Computed values

1. CuAlCl4 (space group P-42c), -0.5% uniaxial strain along [001]: rSCAN calculated band gap 3.09 eV; vs measured: unstrained CuAlCl4 (P-42c): optical gap = 4.3 eV (powder, diffuse reflectance edge)
2. Ni$_{2}$Pt$_{2}$GeSi$_{3}$ (space group Pm, #6), [010] axis strained uniaxially by +1.6%: DFT (PBE) longest distance from Si to its first shell of neighbours 2.867 Å, mean transverse strain -0.612 %
3. cadmium ferrite (CdFe$_{2}$O$_{4}$) (space group I4$_{1}$/amd, #141): r2SCAN meta-GGA (remark: doubtful: it includes the strain energy of another functional's geometry) formation energy -1.52 eV per atom; vs measured: CdFe2O4 (Fd-3m): formation enthalpy = -1069.8 kJ/mol
4. PbRuO$_{3}$ (space group Pm-3m, #221): DFT (PBE) density of states within about 0.2 eV of the Fermi level 0.539 states/eV per atom, spin polarisation near the Fermi level -7.12 %, largest spin moment on one atom 1.071 μB
5. MoSSe, free-standing 2D crystal, in-plane ε$_{xx}$ = ε$_{yy}$ = -2%: Stillinger-Weber (force field) energy relative to the unstrained cell 10.15 meV/atom, mean in-plane stress, positive in tension -2.835 N/m
6. hexagonal-diamond germanium (space group P6$_{3}$/mmc, #194), initial structure: lonsdaleite: Tersoff (force field) elastic constant C44 53.63 GPa, energy relative to the P63/mmc structure 0.00 meV/atom, Poisson's ratio (Hill average) 0.195, Vickers hardness (empirical estimate) 8.770 GPa, longitudinal speed of sound in a polycrystal 5.362 km/s, transverse speed of sound in a polycrystal 3.301 km/s; vs measured: Ge (Fd-3m): Poisson's ratio = 0.28, microindentation hardness = 7.644 GPa, longitudinal speed of sound = 5400 m/s (low frequency), transverse speed of sound = 3.1 km/s (293 K)
7. ScZn$_{3}$CrO$_{6}$ (space group R3m, #160): PBE+U volume 12.1 Å³ per atom
8. iron palladium (FePd) (space group Pm-3m, #221): DFT (PBE) (remark: not the ground state) volume 14.2 Å³ per atom
9. Pt3Se2Te4 (space group C2/m), C2/m order with 39% unlike pairs: r2SCAN+D3(BJ) density of states within about 0.2 eV of the Fermi level 0.307 states/eV per atom, energy relative to the Cm order 11.13 meV/atom
10. AgInSeS (space group I2$_{1}$2$_{1}$2$_{1}$, #24), (010) plane strained biaxially by +1%: DFT (PBE) energy relative to the unstrained cell 0.653 meV/atom, mean in-plane stress, positive in tension 0.401 GPa
11. ZrTa$_{2}$TiSi$_{4}$ (space group Pmm2, #25): DFT-LDA formation energy -0.44 eV per atom
12. Lu$_{2}$FeAlO$_{6}$ (space group I4/m, #87): SevenNet-0 (machine-learned potential) (remark: not the ground state) volume 10.6 Å³ per atom
13. silver bismuth selenide (AgBiSe$_{2}$) (space group P4/mmm, #123): DFT (PBE) density of states within about 0.2 eV of the Fermi level 0.260 states/eV per atom
14. Sn$_{2}$GeSiO$_{8}$ (space group Cmmm, #65): DFT (PBE) hole mass (harmonic mean over directions) 1.457 m_e, shear modulus (Hill average) 110.1 GPa, Young's modulus (Hill average) 279.9 GPa, Poisson's ratio (Hill average) 0.272, longitudinal speed of sound in a polycrystal 7.622 km/s
15. Hf$_{3}$SiO$_{8}$ (space group P-43m, #215): DFT (PBE) shear modulus (Hill average) 90.02 GPa, Young's modulus (Hill average) 239.5 GPa, elastic constant C11 385.9 GPa, elastic constant C12 160.3 GPa, elastic constant C44 77.37 GPa
16. Al$_{3}$InB$_{2}$N$_{6}$ (space group P1, #1): MS2 calculated smallest direct gap 3.710 eV
17. W3Mo2Si10 (space group C2/m): PET-OMAD-S (machine-learned potential) lowest optical phonon at the zone centre (negative if imaginary) 91.52 cm⁻¹
18. MoSeTe (space group P-6m2, #187), (0001) plane strained biaxially by -4.5%: r2SCAN+D3(BJ) lattice constant a 3.260 Å, lattice constant c 13.86 Å, density 7.876 g/cm³, mean distance to the nearest neighbour 2.598 Å, shortest distance from Te to its first shell of neighbours 2.678 Å, longest distance from Te to its first shell of neighbours 2.678 Å
19. rhombohedral bismuth ferrite: DFT (PBEsol) lattice constant a 5.545 Å, lattice constant c 13.63 Å, density 8.586 g/cm³, mean distance to the nearest neighbour 2.011 Å; vs measured: a = 5.58, c = 13.9 Å (rhombohedrally distorted perovskite R3c), density = 8.38 g/cm³ (bulk)
20. Zn$_{2}$As$_{3}$I (space group C2/c, #15), [010] axis strained uniaxially by +0.75%: DFT (PBE) longest distance from As to its first shell of neighbours 2.560 Å, mean transverse strain -0.206 %
21. cesium copper trichloride (CsCuCl$_{3}$) (space group C222$_{1}$, #20), (001) plane strained biaxially by -0.5%: BLYP+D3 (remark: doubtful: the gap is so narrow that the bands may be inverted) hole mass (harmonic mean over directions) 1.914 m_e
22. MoTe2, sheet: WC mean in-plane Young's modulus of the sheet 84.82 N/m
23. niobium pentoxide (Nb$_{2}$O$_{5}$) (space group Pbam, #55), (010) plane strained biaxially by +1.5%: HSE06@PBE calculated band gap 4.24 eV; vs measured: unstrained Nb2O5 (phase not stated): band gap = 3.4 eV (approximate)
24. Sr$_{2}$Mn$_{17}$C$_{3}$ (space group R-3m, #166): DFT (PBE) magnetic moment 0.21 μB per atom
25. WReS$_{2}$Se$_{2}$ (space group P-6m2, #187): DFT-LDA volume 18.3 Å³ per atom
26. Sr2ZrTiO6 (space group I4/m), at 8 GPa: DFT (PBE) calculated smallest direct gap 2.824 eV
27. Pb$_{3}$ZrHf$_{2}$O$_{9}$ (space group Cmmm, #65): r2SCAN meta-GGA volume 14.1 Å³ per atom
28. Mn₂YGe₂C (space group P4/mmm), FM: DFT (PBE) magnetic moment 0.22 μB per atom
29. Ga3AlAsSb3 (space group R3m), +3% biaxial strain in the (0001) plane: PET-MAD-S 1.6+D3(BJ) (machine-learned potential) energy relative to the unstrained cell 18.73 meV/atom, mean in-plane stress, positive in tension 3.519 GPa
30. ScGe$_{2}$SbTe$_{5}$ (space group P3m1, #156), (0001) plane strained biaxially by +0.75%: DFT (PBE) hole mass (harmonic mean over directions) 0.132 m_e
31. K$_{4}$AgAuSbAs (space group Cm, #8), +1.5% biaxial strain in (001), no Poisson relaxation: PBEsol+D3 calculated band gap 1.02 eV
32. Na6ZnSn2 (space group C2/m), -0.8% biaxial strain in the (010) plane: DFT-LDA volume 25.4 Å³ per atom; vs measured: unstrained Na6ZnSn2 (C2/m): volume = 28.26 Å³/atom (293 K, diffraction)